Computed values

According to rev-vdW-DF2, Hf₂TaSe₆ [P3̄m1, #164] has a lattice constant a of 3.649 Å and a lattice constant c of 18.53 Å.
At the DFT-r2SCAN level, a neutral In-on-As antisite (In_As) in In₂Ga₂P₃As [R3m, #160] (32-atom supercell) shows a mean outward shift of the defect site's first shell of neighbours of 0.105 Å and a largest shift of a host atom of 0.226 Å.
At the PET-MAD-S 1.6 (machine-learned potential) level, In₂Ga₂SbP₃ [R3m, #160] shows a volume of 24.9 Å³/atom.
At the MACE-MPA-0 (machine-learned potential) level, Sc3InAlGaN6 [Cm] shows a bulk modulus of 196 GPa.
According to DFT (LDA), Pd₇Se₂(010) surface [P2₁/c, #14] (8.0 Å thick film) has a work function of 5.24 eV.
According to optB88-vdW, the (0001) surface of Rh2O3 [R-3c] (9.2 Å film) (remark: doubtful: it includes the strain energy of another functional's geometry) has a surface energy of 1.66 J/m2.
At the HSE06@PBE level, CdZnSeTe(112̄0) surface [R3m, #160] (4.4 Å thick film) shows a calculated smallest direct gap of 2.838 eV.
At the DFT-PBE level, CdZnS₂(112̄0) surface [R3m, #160] (4.0 Å thick film) shows an electron affinity of 3.72 eV.
According to DFT-PBE, fcc Co(110) surface (6.1 Å thick film) has a magnetic moment of 1.72 μB/atom.
At the LAK level, O incorporated on the As sublattice (O_As) (next to 4 Al) in GaAlAsSb [P3m1, #156] (25% O-doped) shows a net spin moment of the cell of 0.959 μB and a largest spin moment on one atom of 0.175 μB.
According to DFT (LDA), the (001) surface of MnNi2Ge2 [Cmcm] (9.6 Å film) (remark: doubtful) has a work function of 4.88 eV.
At the PW91 level, Sn incorporated on the Al sublattice (Sn_Al) in LiAlS₂ [R3m, #160] (1 of 7 replaced) shows a net spin moment of the cell of 0.997 μB and a largest spin moment on one atom of 0.172 μB.
According to DFT-PBE, Cu substituting for Li (next to 2 Fe, 4 Li and 4 N) in Li3FeN2 [C2/c] (1 in 12) has a lattice constant a of 6.724 Å, a lattice constant b of 9.549 Å, a lattice constant c of 4.683 Å, a mean distance from the doped site to its 10 nearest neighbours of 2.276 Å and a change in volume per atom of 1.544 %.
At the DFT-PBE level, VMnP(100) surface [P4/nmm, #129] (6.9 Å thick film) (remark: doubtful) shows a work function of 4.32 eV.
According to MACE-MPA-0 (machine-learned potential), S incorporated on the N sublattice (S_N) in ScGaN₂ [R3̄m, #166] (1 of 14 replaced) has a substitution energy of 1.41 eV.
According to DFT (LDA), AlSc2InN4 [P2/m] has a volume of 10.7 Å³/atom.
According to DFT-PBEsol, SnGe [P6̄m2, #187] (remark: doubtful: it includes the strain energy of another functional's geometry) has a formation energy of 0.05 eV/atom.
At the DFT-PBE level, a neutral Ba vacancy (V_Ba) in BaAl₄ [I4/mmm, #139] (Ba-rich environment, 25 atoms per supercell) (remark: doubtful: it includes the strain energy of another functional's geometry) shows a formation energy of 3.20 eV.
At the DFT-PBE level, CaSnO₃ [Pnma, #62] shows a calculated band gap of 2.31 eV. Experimentally, CaSnO3 (Pnma) has a band gap of 4.4 eV (powder, diffuse reflectance).
According to r2SCAN+rVV10, a two-dimensional crystal of TlGaGe₂Te₂ [R3m, #160] (2L) (remark: doubtful) has a work function of 4.53 eV.
According to DFT (LDA), C54-TiSi₂(001) surface (10.7 Å thick film) (remark: doubtful: it includes the strain energy of another functional's geometry) has a surface energy of 2.24 J/m2.
At the DFT-PBEsol level, GaAl₄P₃As₂ [R3m, #160] shows a calculated smallest direct gap of 1.616 eV.
According to rev-vdW-DF2, a two-dimensional crystal of GeSb₂Se₂Te₂ [R3m, #160] (2L) has a mean distance to the nearest neighbour of 2.872 Å, a height between the outermost atoms of 24.13 Å and a mean spacing of the layers of 13.42 Å.
At the rev-vdW-DF2 level, a sheet of Ga2TeSe [P63mc] (3 layers) (remark: doubtful) shows an electron affinity of 5.13 eV.
According to PET-OMAD-S+D3(BJ) (machine-learned potential), AlB₂N₃ [Imm2, #44] has a volume of 7.2 Å³/atom.
At the DFT-PBEsol level, the (11-20) surface of MnCo [P-6m2] (8.5 Å film) (remark: doubtful) shows a surface energy of 3.84 J/m2.
According to PBE+D3(BJ), a sheet of VS2 [P-3m1] (4 layers) has a work function of 5.50 eV.
According to SevenNet-0 (machine-learned potential), PbSO₃(010) surface [P2₁/m, #11] (10.8 Å thick film) has a surface energy of 0.28 J/m2.
At the optB88-vdW level, a two-dimensional crystal of alpha-SnO [P4/nmm, #129] (thickness 1 layer) shows a cleavage energy of 0.48 J/m2.
At the DFT (LDA) level, KHg₂(110) surface [Imma, #74] (10.8 Å thick film) (remark: doubtful: it includes the strain energy of another functional's geometry) shows a surface energy of 0.42 J/m2.
According to HSE06@PBE, SeS₂ [C2, #5] has a calculated widest gap near the Fermi level of 2.088 eV and a calculated gap between filled and empty levels of 2.088 eV.
At the DFT-r2SCAN level, Mn incorporated on the Ga sublattice (Mn_Ga) (site 2 of 2) in YGa₂N₃ [P3m1, #156] (1 of 8 replaced) shows a net spin moment of the cell of 4 μB and a largest spin moment on one atom of 3.276 μB.